Computed values

According to DFT-r2SCAN, BiCa$_{2}$O$_{6}$Sc (space group R3, no. 146) has a static dielectric constant ε$_{0}$ of 16.3.
At the r2SCAN+rVV10 level, NiSi$_{2}$V$_{2}$ (space group Immm, no. 71) shows an atomic volume of 12.4 Å^3/atom.
At the DFT-r2SCAN level, baddeleyite-type TiO2 (space group P21/c) (-1.5% biaxial strain in the (001) plane) shows an atomic volume of 9.5 Å^3/atom. As measured, unstrained TiO2 (P21/c) has a volume of 8.68 Å³/atom (diffraction).
According to MACE-MPA-0 (machine-learned potential), Zn4SiGeO8 (space group F-43m) has a formation energy from the elements of -1.85 eV per atom.
At the DFT-HSE06 level, Zr6Cr3Ir2Pd (space group Cmmm) shows a DOS within ~0.4 eV of E$_{F}$ of 0.535 states/eV per atom, a spin polarization near the Fermi level of -34.70 % and a largest local spin magnetic moment μ$_{spin}$ of 3.168 μB.
At the DFT-r2SCAN level, CdCu$_{2}$GeSe$_{3}$Te (space group Cm, no. 8) (remark: doubtful: the gap is so narrow that the bands may be crossed or inverted) shows a computed minimum direct energy gap of 0.117 eV.
According to rVV10, B1 lead selenide (+1% biaxial strain in the (110) plane, other dimensions held) has a lowest zone-centre optic mode frequency (negative when imaginary) of 22.50 cm^-1.
According to PET-OMAD-S (machine-learned potential), Ag$_{2}$Cl$_{4}$Zn (space group I$\bar{4}$, no. 82) has a formation energy from the elements of -0.73 eV per atom.